* tetragonal PtCu5 intermetallic (P4/mmm): r2SCAN V/N 12 Å3/atom
* trigonal scandium zirconium tantalum oxide (ScZrTaO6) (P-31c), fixed ScTiTaO6 cell: PBEsol computed bandgap 3.5 eV
* hexagonal NbIr3 intermetallic (P63/mmc): HSE06 V/N 15 Å3/atom [lab value: NbIr3 (Pm-3m): volume 14.72 Å³/atom (diffraction)]
* Pt5Au (Cmmm): HSE06 (remark: doubtful: it includes the strain energy of another functional's geometry) ΔEf 0.0 eV atom⁻¹
* CuIr7 (Fm-3m), -3% biaxial strain in the (001) plane: optB88-vdW (remark: doubtful: the average over energy may be far from the value at the Fermi level itself, and can even change the other way) density of electronic states g(E) within roughly 0.2 eV on either side of the Fermi level 1.215 states/eV per atom
* tetragonal VNi5Cu2 intermetallic (I4/mmm), -1.2% (001) biaxial strain: MACE-MPA-0 (machine-learned potential) V/N 11 Å3/atom
* CuCoAl2 (P4/mmm): PBEsol ΔEf -0.4 eV atom⁻¹
* monoclinic Cs2N2F (C2/m): r²SCAN+rVV10 V/N 25 Å3/atom
* trigonal HfMoNb intermetallic (P3m1): HSE06 (remark: doubtful: it includes the strain energy of another functional's geometry) ΔEf 0.0 eV atom⁻¹
* BC8 silicon: GFN1-xTB (tight binding) V/N 20 Å3/atom [lab value: volume 18.26 Å³/atom (diffraction)]
* RuCuAl4 (P4/mmm), +1.5% biaxial strain in the (001) plane: MACE-MPA-0 (machine-learned potential) V/N 17 Å3/atom
* orthorhombic Ti2NbCo3 intermetallic (Amm2): PBEsol V/N 13 Å3/atom
* orthorhombic molybdenum chromium carbide (MoCr2C) (Cmcm), uniaxial strain ε = -1.5% along [100]: PET-OMat-S (machine-learned potential) ΔE vs. the undeformed cell 2.079 meV atom⁻¹, uniaxial stress (+ tensile, − compressive) -4.313 GPa
* tetragonal HfPdHg2 intermetallic (P4/mmm): MS-PBEl density of electronic states g(E) within roughly 0.2 eV on either side of the Fermi level 0.790 states/eV per atom
* orthorhombic VLiPO5 (Aem2): revTPSS (remark: doubtful: it includes the strain energy of another functional's geometry) ΔEf -2.3 eV atom⁻¹
* monoclinic calcium bismuth niobium oxide (Ca2BiNbO6) (C2/m): MACE-MPA-0 (machine-learned potential) V/N 14 Å3/atom